Calculated properties

According to r2SCAN, ScRh$_5$In$_4$ [C2/m, #12] has an average volume per atom of 16 Å³ per atom.
According to r2SCAN, MgPd2Ga [P4/mmm] has an average volume per atom of 15 Å³ per atom.
At the r2SCAN+rVV10 level, In$_2$GaAlTe$_4$ [P3m1, #156] shows an average volume per atom of 33 Å³ per atom.
According to r2SCAN, BaLaCuTe3 [Pnma] has an average volume per atom of 32 Å³ per atom. When it is measured, the volume is 32.60 Å³/atom (diffraction).
At the r2SCAN level, Mn$_6$Ge$_2$B [Fm$\bar{3}$m, #225] shows an average volume per atom of 14 Å³ per atom.
At the r2SCAN+rVV10 level, NbMnFe$_2$Sn$_8$ [P422, #89] shows an average volume per atom of 20 Å³ per atom.
At the HSE06 level, Zn$_2$TeO$_5$ [Cmcm, #63] shows an average volume per atom of 12 Å³ per atom.
At the r2SCAN+rVV10 level, Mg$_2$ScSbN$_4$ [P2/c, #13] shows an average volume per atom of 11 Å³ per atom.
According to r2SCAN+rVV10, ordered Hg$_{0.3125}$Cd$_{0.6875}$P$_2$ [P1, #1] has an average volume per atom of 23 Å³ per atom.
According to r2SCAN, Th$_2$N$_2$Te [I4/mmm, #139] has an average volume per atom of 22 Å³ per atom. When Th2N2Te (I4/mmm) is measured, the volume is 21.81 Å³/atom (diffraction).
At the r2SCAN level, Y$_3$Co [Pnma, #62] shows an average volume per atom of 26 Å³ per atom.
According to r2SCAN, cubic Laves phase YCo2 [Fd-3m] has an average volume per atom of 15 Å³ per atom. In experiments on YCo2 (Fd-3m), the volume is 15.65 Å³/atom (diffraction).
At the r2SCAN+rVV10 level, Zn$_3$PbSn$_2$P$_6$ [Fdd2, #43] shows an average volume per atom of 23 Å³ per atom.
At the r2SCAN level, CaHgSn [P63mc] shows an average volume per atom of 26 Å³ per atom.
According to r2SCAN, KMg$_2$V$_4$Si$_8$O$_{24}$ [P2, #3] has an average volume per atom of 12 Å³ per atom.
According to r2SCAN, Ba6MnNb4O18 [R-3m] has an average volume per atom of 14 Å³ per atom.
At the r2SCAN level, GdAlO3 perovskite [Pnma] shows an average volume per atom of 10 Å³ per atom. When it is measured, the volume is 10.38 Å³/atom (295 K, diffraction).
At the r2SCAN level, chalcopyrite CdGeP$_2$ [I$\bar{4}$2d, #122] shows an average volume per atom of 22 Å³ per atom. Experimentally, it has a volume of 22.15 Å³/atom (diffraction).
At the r2SCAN level, TiCoGa5 [I4/mmm] shows an average volume per atom of 15 Å³ per atom.
According to r2SCAN, ScZr$_2$O$_2$ [R$\bar{3}$m, #166] has an average volume per atom of 14 Å³ per atom.
At the PBEsol level, V$_3$IrAl$_2$ [P6/mmm, #191] shows an average volume per atom of 14 Å³ per atom.
According to r2SCAN+rVV10, SnGeTe2 [Pmc21] has an average volume per atom of 30 Å³ per atom.
According to r2SCAN+rVV10, Cd$_3$GeTe$_4$ [I$\bar{4}$2m, #121] has an average volume per atom of 35 Å³ per atom.
According to r2SCAN+rVV10, K$_3$Rh$_9$In$_3$Sn$_8$ [R$\bar{3}$m, #166] has an average volume per atom of 23 Å³ per atom.